| Crystal | Space group | observed | Functional | Result |
|---|---|---|---|---|
| Sc4P3Te | No. 194 | - | DFT (r2SCAN) | nearest neighbours (Sc–P) 2.59 Å; nearest neighbours (Sc–Te) 2.97 Å |
| 6H-MnCsF3 | - | - | r2SCAN+U | volume 17.0 Å³/atom |
| SnFe2 | No. 62 | - | DFT (r2SCAN) | states at Fermi level with spin-orbit coupling 0.73 per eV per atom |
| Sn2MnTlCl8 | No. 2 | - | r2SCAN+U+rVV10 | electron density of states mass 2.1 m_e; effective density of conduction states at 300 K 7.4e+19 per cm³; distance to the next conduction band of its spin 2.79 eV; distance to the conduction bottom of the other spin 2.33 eV; hole mass 1.2 m_e; hole density of states mass 1.2 m_e |
| Pt4La2LiSi3 | No. 115 | - | DFT (r2SCAN) | reflectance (450 nm) 39 %; reflectance (550 nm) 45 %; reflectance (633 nm) 49 %; reflectance (650 nm) 48 % |
| Sr2Pt2Cd | Immm | volume 24.86 Å³/atom (293 K, diffraction) | DFT (r2SCAN) | volume 24.9 Å³/atom |
| AlGaHf | No. 74 | - | DFT (r2SCAN) | unscreened plasma energy of free electrons 2.41 eV; least unscreened plasma energy over polarisations 2.32 eV; lowest plasmon 17.01 eV; sunlight absorbed by an opaque piece 42 %; daylight through a 10 nm film 14 %; width of hyperbolic range 0.00 eV |
| La3BaTe4 | No. 65 | - | r2SCAN+rVV10 | unscreened plasma energy of free electrons 3.84 eV; least unscreened plasma energy over polarisations 3.71 eV; lowest plasmon 9.91 eV; sunlight absorbed by an opaque piece 59 %; daylight through a 10 nm film 82 %; width of hyperbolic range 0.00 eV |